With r2SCAN, we obtain for TcAg2Br6 (P-31m) a maximum on-site magnetic moment of 2.16 μB, a magnetisation μ0M of 0.00 T and an energy of the lowest non-ferromagnetic order relative to the ferromagnetic state of -1 meV per magnetic atom.

With r2SCAN, we obtain for α-PbO2-type calcium dichloride an atomic volume of 28 Å³ per atom. Experiment gives CaCl2 (Pnnm) a volume of 28.09 Å³/atom (diffraction).

With r²SCAN+rVV10, we obtain for Au3MoP2 (P2_1/m) (no spin) a formation enthalpy of -0.2 eV per atom.

With r2SCAN, we obtain for the (001) surface of Ti4O5 (I4/m) a surface energy per unit area of 1.1 J/m2.

With r2SCAN, we obtain for RuCo3La2 (C2/m) a maximum on-site magnetic moment of 1.70 μB, a magnetisation μ0M of 0.00 T and an absolute spin polarisation at the Fermi level of 0.00 %.

With r2SCAN, we obtain for Sn6Ag3As (P2_1/m) an atomic volume of 29 Å³ per atom.

With r2SCAN, we obtain for AgZn2(PO4)2 (P21/c) an atomic volume of 12 Å³ per atom.

With the learned potential PET-MAD, at its own relaxed structure and not DFT's, we obtain for ordered In0.5Ga0.5O (Pna2_1) a volume V after geometry optimisation with a machine-learned force field of 17.93 Å³ per atom, a MLFF-predicted E_form after MLFF relaxation of -1.571 eV per atom and a MLIP energy above competing phases (MLIP-relaxed structures) of 124 meV/atom.

With r²SCAN+rVV10, we obtain for Au3YP2 (C2/m) a mass density of 10.09 g/cm³, an energy above the convex hull of competing phases of 79 meV/atom, a cohesion energy of 4.40 eV per atom and a DOS at the Fermi level of 0.15 per eV per atom.

With PET-MAD, harmonic, on a structure that the potential relaxed and DFT didn't, we obtain for Zn2SnO3(CO3) (P2/m) a lowest Γ-point optical phonon frequency from a machine-learned potential (negative if imaginary) of -23 cm-1, a highest Γ-point phonon frequency without LO-TO splitting (machine-learning potential) of 1664 cm-1, a lowest phonon frequency at cell-doubling wavevectors from a machine-learning potential (negative if imaginary) of -23 cm-1, a largest imaginary phonon frequency from a machine-learning potential (given as negative, 0 if none) of -23 cm-1 and a highest phonon frequency from a machine-learned interatomic potential of 1664 cm-1.

With r2SCAN, we obtain for MoNbN2 (P-6m2) an atomic volume of 10 Å³ per atom.

Calculations on CrYLaO6 (P1) with r2SCAN yield a formation enthalpy of -3.0 eV per atom.

Calculations on VGd (Pm-3m) with r2SCAN yield a mass density of 7.29 g/cm³, an energy above the convex hull of competing phases of 190 meV/atom, a cohesion energy of 4.16 eV per atom and a DOS at the Fermi level of 0.94 per eV per atom.

Calculations on Mo2SnBa2N4 (P1) with r2SCAN yield an atomic volume of 21 Å³ per atom.

Calculations on K2CsAs (Fm-3m) with the Wannier-Mott model (on r²SCAN's masses and permittivity) yield a Wannier-Mott exciton binding energy of 0.051 eV and an exciton radius in the hydrogenic Wannier-Mott model of 23.1 Å.

With r2SCAN, we obtain for pseudobrookite iron(III) titanate a modulus of elasticity in shear of 70 GPa and a Young's modulus E of 187 GPa.

Calculations on LuAl3O6 (P21/c) with r²SCAN+rVV10 yield a formation enthalpy of -3.5 eV per atom.

Calculations on Al2Ni4O7 (P-3m1) with r²SCAN+U+rVV10 yield a modulus of elasticity in shear of 74 GPa and a Young's modulus E of 187 GPa.

Calculations on the (301) surface of D8m pentavanadium trisilicide with r2SCAN yield a surface energy per unit area of 2.7 J/m2.

With r2SCAN, we obtain for SnAlIr2Hf2MgLi (R3m) a net magnetic moment μ of 0.0 μB per atom.

With r2SCAN, we obtain for the (201) surface of L10 FePd (P4/mmm) a work function φ of 4.3 eV.

With r2SCAN, we obtain for the (110) surface of LiMgAs (F-43m) a surface energy per unit area of 0.8 J/m2.

Calculations on Ru5Co3Mg12 (R3) with r2SCAN yield an atomic volume of 16 Å³ per atom.

Calculations on Al2MgSe4 (R-3m) with DD-r²SCANH with spin-orbit coupling yield a DD-r²SCANH Eg(min. direct) − Eg(fundamental) of 0.00 eV.